Calculated properties

CaY4Zn5 (P4/mmm, tetragonal) by r2SCAN -> atomic volume 23 Å^3/atom
LiAgGa2Te4 (I-4, tetragonal) by HSE06 -> atomic volume 30 Å^3/atom
TiSn23Ge8Te32 (Cm, monoclinic) by r2SCAN+rVV10 -> atomic volume 31 Å^3/atom
La2Pt6Al (R-3m, rhombohedral) by r2SCAN -> atomic volume 19 Å^3/atom
Gd2Ni3 (Cmce) by r2SCAN -> atomic volume 18 Å^3/atom
pyrochlore Gd2Sn2O7 by r2SCAN -> atomic volume 13 Å^3/atom
Se2O5 (P21/c, monoclinic) by r2SCAN+rVV10 -> atomic volume 15 Å^3/atom [measured: volume 15.85 Å³/atom (diffraction)]
TiGeO4 (I41md, tetragonal) by r2SCAN+rVV10 -> atomic volume 10 Å^3/atom
Nb3B4 (Immm, orthorhombic) by r2SCAN+rVV10 -> atomic volume 10 Å^3/atom [measured: volume 10.97 Å³/atom (diffraction)]
Ho4Tl5 (P63/mcm, hexagonal) by r2SCAN -> atomic volume 27 Å^3/atom
Ag16Sn7TaTe8S16 (P1, triclinic) by r2SCAN+rVV10 -> atomic volume 26 Å^3/atom
ThHf2N4 (Cmcm, orthorhombic) by r2SCANh -> atomic volume 13 Å^3/atom
Pr2Ni2Au (Cmmm) by r2SCAN -> atomic volume 21 Å^3/atom
LaRh3Pb2 (P6/mmm, hexagonal) by r2SCAN -> atomic volume 21 Å^3/atom
ZrV2Ga4 (I4/mmm, tetragonal) by r2SCAN+rVV10 -> atomic volume 15 Å^3/atom
TaNi6Al (P63/mmc) by revTPSS -> atomic volume 11 Å^3/atom